Ta3WCo2 (space group Fmm2) was studied in DFT (LDA), where its volume per atom equals 14.4 A^3/atom.
AgPdMg₂ (space group No. 123) was studied in DFT-PBEsol, where its volume per atom equals 16.6 A^3/atom.
Zn₂Hg₃Te₅ (space group No. 119) was studied in PET-OMat-S (machine-learned potential), where its volume per atom equals 33.8 A^3/atom.
Within DFT-PBEsol, B₂PAs (space group No. 115) is found to have a volume per atom of 12.5 A^3/atom.
Within PET-MAD-S 1.6 (machine-learned potential), silicon (Si) (space group No. 206) (ε_biax = -0.8% in the (001) plane) is found to have a volume per atom of 18.1 A^3/atom. As measured, unstrained Si (Ia-3) has a volume of 18.26 Å³/atom (diffraction).
RhIrNb₆ (space group No. 200) was studied in SCAN+rVV10, where its volume per atom equals 16.8 A^3/atom.
Within HSEsol+SOC, SrSF (space group No. 12) is found to have a volume per atom of 18.9 A^3/atom.
ZnLi₂Br₂Cl₂ (space group No. 35) was studied in SG4, where its volume per atom equals 25.1 A^3/atom.